According to DFT-LDA, In2PAs (space group R3m) (remark: doubtful) has an elastic stiffness c44 of 26.39 GPa, a Poisson's ratio (Voigt–Reuss–Hill average) of 0.302, a Vickers hardness predicted by an empirical model of 4.391 GPa, a longitudinal sound speed in the polycrystalline material of 4.375 km/s, a polycrystalline transverse sound velocity of 2.331 km/s and a Debye characteristic temperature from elastic data of 261.6 K.
At the optB88-vdW level, rock salt hafnium mononitride (space group Fm-3m) shows an elastic stiffness c44 of 118.3 GPa, a Poisson's ratio (Voigt–Reuss–Hill average) of 0.258, a longitudinal sound speed in the polycrystalline material of 5.970 km/s, a polycrystalline transverse sound velocity of 3.411 km/s and a Debye characteristic temperature from elastic data of 497.8 K. As measured, HfN (Fm-3m) has a C44 of 150 GPa (295 K, neutron scattering), a Poisson's ratio of 0.28 (sound velocity) and a Debye temperature of 421 K (calorimetric).